DFT results

DFT-PBE run on ZrPtSi2 in Pmn2_1, No. 31, -1.2% (010) biaxial strain finished: atomic volume = 15.8 Å^3/atom
PET-MAD-S 1.6 (machine-learned potential) run on LiCrRu2 in Fm-3m, No. 225 (remark: without LO-TO splitting) finished: highest phonon wavenumber at q = 0 (without LO–TO splitting) = 507 cm^-1
DFT-PBEsol run on Sc3Al2N5 in R-3m, -4.5% biaxial strain in the (0001) plane finished: atomic volume = 9.3 Å^3/atom
DFT-PBEsol run on WC-type NbN in P-6m2 finished: atomic volume = 10.6 Å^3/atom; vs experimental value: volume 10.44 Å³/atom (diffraction)
DFT-r2SCAN run on 2H-CuAlO2 in P63/mmc finished: calculated VBM–CBM gap = 2.44 eV
rev-vdW-DF2 run on WCr3O12 in Pm, No. 6 finished: average Cr-site bond length (5 nearest neighbors) = 1.812 Å
HSE06@PBE run on PbAs2S4 in Pnma, No. 62, P = 3 GPa finished: calculated VBM–CBM gap = 1.16 eV
PBE+D3(BJ) run on cristobalite-type boron phosphate, uniaxial strain ∥ [100]: +1% finished: me* = 1.46 m_0